First-principles data

Compound	Symmetry	System	Functional	Calculated E<sub>g</sub>^dir [eV]	experimental value
WSSe	P-6m2, hexagonal	at 1 GPa	DFT-r2SCAN	1.139	WSSe (alloy, P63/mmc): optical gap = 1.77 eV (1 layer, micro-photoluminescence peak)
Zn<sub>3</sub>PbS<sub>4</sub>	P3m1, trigonal	-	DFT-PBEsol	1.239	-
ScIn2AlO6	R3	-	DFT-PBE	2.439	-
ZnCdMgS<sub>3</sub>	P3m1, trigonal	biaxially strained by -1.2% in the (0001) plane	HSE06@PBE	2.565	-
h-boron nitride	P6<sub>3</sub>/mmc, hexagonal	at 2 GPa	HSE06@PBE	4.604	BN (hexagonal (layered), P63/mmc): smallest direct gap = 6.42 eV (film, 300 K, photocurrent excitation spectroscopy)
CsLuTi2O6	Amm2	at 1.5 GPa	B3LYP	4.662	-
lanthanum copper oxyselenide	P4/nmm, tetragonal	biaxially strained by -0.8% in the (001) plane	DFT-PBEsol	1.468	unstrained LaCuOSe (ZrCuSiAs type, P4/nmm): band gap = 2.8 eV
ordered Sn<sub>0.5</sub>Ge<sub>0.25</sub>Si<sub>0.25</sub>O<sub>2</sub>	I-4, tetragonal	-	HSE06@PBE	3.415	-
GaAgCs<sub>2</sub>Cl<sub>6</sub>	P-3m1, trigonal	under uniaxial strain of +0.8% in the [0001] direction	HSE06@PBE	3.875	-
ordered Sn<sub>0.5</sub>Si<sub>0.5</sub>O<sub>2</sub>	P2<sub>1</sub>, monoclinic	-	HSE06@PBE	4.289	-
paraelectric lithium niobate	-	-	HSE06@PBE	4.527	LiNbO3 (R3c): smallest direct gap = 4.12 eV (optical absorption)
MgCaF<sub>4</sub>	P4/mmm, tetragonal	-	DFT (LDA)	6.445	-